| crystal | space group | system | method | remark | result | lab value |
|---|---|---|---|---|---|---|
| CrMoO6 | Amm2 | (001) in-plane biaxial strain of +3.6% | DFT-r2SCAN | - | calculated smallest direct gap 2.112 eV | - |
| AgLiS2 | Pnnm | - | DFT-r2SCAN | - | calculated band gap 0.5 eV | - |
| CuGaInO4 | R3m | +1.5% [11-20] uniaxial strain | DFT-PBE | - | volume 12 Å³/atom | - |
| ordered Hf0.5Zr0.5N | C2/m | +3% [100] uniaxial strain | DFT-PBE | - | density of states within about 0.4 eV of the Fermi level 0.321 states/eV per atom; energy relative to the unstrained cell 10.45 meV/atom; uniaxial stress, positive in tension 9.486 GPa | - |
| W3MoSe7Te | P3m1 | +3% uniaxial strain along [1-100] | PBE0@PBE | - | calculated smallest direct gap 2.147 eV | - |
| HfCrSb2 | P-3m1 | - | DFT-PBEsol | - | lattice constant a 3.993 Å; lattice constant c 6.264 Å; density 9.099 g/cm³; mean distance to the nearest neighbour 2.739 Å; shortest distance from Hf to its first shell of neighbours 2.896 Å; longest distance from Hf to its first shell of neighbours 3.132 Å | - |
| ordered CdGa0.5In1.5O4 | R-3m | - | DFT-PBEsol | without LO-TO splitting | highest zone-center phonon frequency 603 cm-1 | - |
| NdFe3B4O12 | C2 | - | PBE+U | - | lattice constant a 7.591 Å; lattice constant b 9.690 Å; lattice constant c 6.152 Å; β of the conventional cell 112.5 ° | - |
| MoW2GeSi5 | Cm | - | PET-OMAD-S (machine-learned potential) | without LO-TO splitting | highest zone-center phonon frequency 407 cm-1 | - |
| TiNb3O8 | Immm | -3% biaxial strain in the (001) plane | r²SCAN+rVV10 | - | density of states within about 0.4 eV of the Fermi level 0.270 states/eV per atom | - |
| zircon-type gadolinium vanadate | - | (001) in-plane biaxial strain of -1% | DFT-PBE | - | lattice constant a 7.207 Å; lattice constant c 6.415 Å; density 5.426 g/cm³; mean distance to the nearest neighbour 1.824 Å; shortest distance from O to its first shell of neighbours 1.721 Å; longest distance from O to its first shell of neighbours 1.721 Å | unstrained GdVO4 (I41/amd): a = 7.21, c = 6.346 Å (298 K, powder XRD); unstrained GdVO4 (zircon, I41/amd): density 5.48 g/cm³ (single crystal) |
| ordered Hf0.5Zr0.5S2 | P-3m1 | - | PBE+D3(BJ) | - | lattice constant a 3.616 Å; lattice constant c 22.94 Å; density 5.086 g/cm³; mean distance to the nearest neighbour 2.546 Å; shortest distance from Zr to its first shell of neighbours 2.553 Å; longest distance from Zr to its first shell of neighbours 2.553 Å | - |
| Al6AuGd2Si4 | R-3m | - | PBE+U | - | lattice constant a 4.215 Å; lattice constant c 50.85 Å | a = 4.175, c = 50.593 Å (293 K, diffraction) |
| wurtzite silicon carbide | - | wurtzite input cell | DFT-r2SCAN | doubtful: it includes the strain energy of another functional's geometry | formation energy -0.4 eV/atom | SiC (β, F-43m): formation enthalpy -65 kJ/mol (298.15 K) |
| Ti3Eu4O10 | I4/mmm | - | PBE+U | - | net magnetic moment 1.6 μB/atom | - |
| MgGeSi2O6 | R3 | - | rev-vdW-DF2 | - | mean electron effective mass 1.18 m_e | - |
| Hf3TiSe8 | - | sheet | DFT-PBE | - | lattice constant a 7.471 Å; mean distance to the nearest neighbour 2.638 Å; height between the outermost atoms 3.196 Å; shortest distance from Hf to its first shell of neighbours 2.684 Å; longest distance from Hf to its first shell of neighbours 2.684 Å | - |
| ordered Hf0.5Ti0.5OsAs | Amm2 | - | PET-OMat-S (machine-learned potential) | - | shear modulus (Hill average) 57.03 GPa; Young's modulus (Hill average) 155.8 GPa | - |
| NiPtPdFe3 | P4mm | - | DFT-r2SCAN | not the ground state | density of states within about 0.2 eV of the Fermi level 0.953 states/eV per atom; spin polarisation near the Fermi level -74.21 %; largest spin moment on one atom 3.335 μB | - |
| Al8Cu2PtRu | C2 | - | SevenNet-l3i5 (machine-learned potential) | without LO-TO splitting | highest zone-center phonon frequency 352 cm-1 | - |
| ZrHf3Si4 | Cmc21 | - | MACE-MPA-0 (machine-learned potential) | without LO-TO splitting | highest zone-center phonon frequency 370 cm-1 | - |
| ordered PbS0.5Se0.5 | R-3m | (0001) in-plane biaxial strain of -1.5% | DFT-PBE | without LO-TO splitting | highest zone-center phonon frequency 186 cm-1 | - |
| ZnCoPb2O4 | P4/mmm | - | DFT-PBEsol | - | density 8.515 g/cm³; mean distance to the nearest neighbour 2.032 Å; lattice constant a 3.852 Å; lattice constant c 7.923 Å; mean distance from the Zn site to its 2 nearest neighbours 1.786 Å | - |
| SnSi | Pmma | -2% biaxial strain in the (010) plane | GFN1-xTB (tight binding) | - | energy relative to the unstrained cell 6.651 meV/atom; mean in-plane stress, positive in tension -1.885 GPa | - |